Computed values

At the hybrid DFT (HSE06) level, ordered CuGa₀.₅Al₀.₅SeS in C2, #5 shows a calculated band gap of 2.22 eV.
According to evGW0, ordered In₀.₂₅Al₀.₇₅P in Pmc2₁, #26 has a calculated band gap of 2.87 eV.
At the hybrid DFT (HSE06) level, YScO3 in Ibca shows a calculated band gap of 5.64 eV. When YScO3 (phase not stated) is measured, the band gap is 5.8 eV (film, co-sputtered on Ge).
According to hybrid DFT (HSE06), MgCuCsTe₂ in Cmme, #67 has a calculated band gap of 2.71 eV.
According to hybrid DFT (HSE06), MgK₂SiS₄ in P4₂/mcm, #132 has a calculated band gap of 3.28 eV.
At the hybrid DFT (HSE06) level, Ni₂CsTe₃ in R3̄m, #166 shows a calculated band gap of 0.50 eV.
At the hybrid DFT (HSE06) level, MoSn₃₀RbSe₃₂ in P1, #1 shows a calculated band gap of 1.12 eV.
According to DFT (r2SCAN), MoTi₃C₄ in P6₃/mmc, #194 has a calculated band gap of 0.00 eV.
According to rev-vdW-DF2, CuLi₂Cs₃SeS₂ in Pmmn, #59 has a calculated band gap of 1.42 eV.
At the hybrid DFT (HSE06) level, Eu₆TeO₁₂ in R3̄, #148 shows a calculated band gap of 3.21 eV.
According to hybrid DFT (HSE06), ordered Hf₀.₅Ti₀.₅O₂ in C2/c, #15 has a calculated band gap of 4.61 eV. As measured, Hf0.5Ti0.5O2 (orthorhombic, Pbcn) has an optical gap of 3.42 eV (nanostructure, nanocrystalline sputtered film, allowed indirect transition, optical transmission).
At the hybrid DFT (HSE06) level, NiBi₂O₄ in P4/ncc, #130 shows a calculated band gap of 2.22 eV.
At the r2SCAN+rVV10 level, MgSb₂Te₄ in Fd3̄m, #227 shows a calculated band gap of 0.90 eV.
At the hybrid DFT (HSE06) level, zinc peroxide (ZnO₂) in Pa3̄, #205 shows a calculated band gap of 4.47 eV. Measurements on ZnO2 (Pa-3) find a band gap of 4.6 eV (nanostructure, optical absorption).
According to hybrid DFT (HSE06), Li2Cr2O7 in Fdd2 has a calculated band gap of 3.65 eV.
According to HSE06+D3, W₂RbO₄F₅ in C2/m, #12 has a calculated band gap of 4.42 eV.